Simulation summary

Q: What does PBEsol give for Cu4In3ScO8 (space group C2/m, no. 12)?
A: The calculated minimum vertical band gap is 0.819 eV.

Q: What does HSE06 give for CrSi2 (chromium disilicide) (space group P6422, no. 181)?
A: The calculated minimum vertical band gap is 1.590 eV.
In experiments on CrSi2 (P6422), the smallest direct gap is 0.67 eV (optical absorption).

Q: What does r2SCAN0 give for Mg6SiO8 (space group P63mc, no. 186)?
A: The calculated minimum vertical band gap is 3.072 eV.

Task: estimate the HSEsol result for α-quartz silicon(IV) oxide (space group P3221, no. 154) (biaxially strained by -4.5% in the (0001) plane, cell otherwise fixed).
Answer: calculated minimum vertical band gap 8.052 eV
Experiment gives unstrained SiO2 (P42/mnm) an optical gap of 8.75 eV (single crystal, 290 K, optical absorption threshold).

Task: estimate the WC result for ordered GaP0.5As0.5 (space group Cm, no. 8) (uniaxially strained by +3% along [100], zero transverse strain).
Answer: calculated minimum vertical band gap 0.620 eV
Experimentally, GaP0.5As0.5 (alloy, F-43m) has a smallest direct gap of 2.04 eV (polycrystal, 1e+17 carriers per cm³, 300 K, electroreflectance).

Q: What does r²SCAN give for Cd3SSe2 (space group R3) (+3% biaxial strain in the (0001) plane)?
A: The calculated minimum vertical band gap is 1.103 eV.

Task: estimate the PBE0@PBE result for AlNbN2Br2 (space group Pm, no. 6) (under biaxial strain of +0.5% in the (100) plane).
Answer: calculated minimum vertical band gap 3.974 eV

Task: estimate the r2SCAN+rVV10 result for high-temperature clinoenstatite (magnesium metasilicate) (under biaxial strain of +1.5% in the (001) plane).
Answer: calculated minimum vertical band gap 5.523 eV
As measured, unstrained MgSiO3 (enstatite, Pbca) has a band gap of 8.8 eV (300 K, normal-incidence specular reflectance).

Q: What does HSE03 give for La3Ti2N3O4 (space group Immm, no. 71) (at the lattice parameters of La3Sn2N3O4)?
A: The calculated minimum vertical band gap is 1.921 eV.

Q: What does PBE0@PBE give for CdHg2Te3 (space group C2, no. 5)?
A: The calculated minimum vertical band gap is 1.579 eV.

Q: What does r²SCAN give for InGa2AlO6 (space group Cm) (+3% uniaxial strain along [010])?
A: The calculated minimum vertical band gap is 2.871 eV.

Q: What does PBEsol+D3(BJ) give for Li4GeCO6 (space group C2) (at 16 GPa)?
A: The calculated minimum vertical band gap is 4.680 eV.

Task: estimate the GW (G0W0 from PBE) result for ZrSiO4 (zirconium(IV) silicate) (space group F-43m, no. 216).
Answer: calculated minimum vertical band gap 6.969 eV

Q: What does HSE06 give for ordered Ba0.5Ca0.5Mg2Bi2 (space group P2/m, no. 10)?
A: The calculated minimum vertical band gap is 0.969 eV.

Q: What does r²SCAN give for YLiS2O8 (space group Amm2) (at 15 GPa)?
A: The calculated minimum vertical band gap is 6.356 eV.

Task: estimate the MS2 result for Mg5ZnO6 (space group P2/m).
Answer: calculated minimum vertical band gap 3.785 eV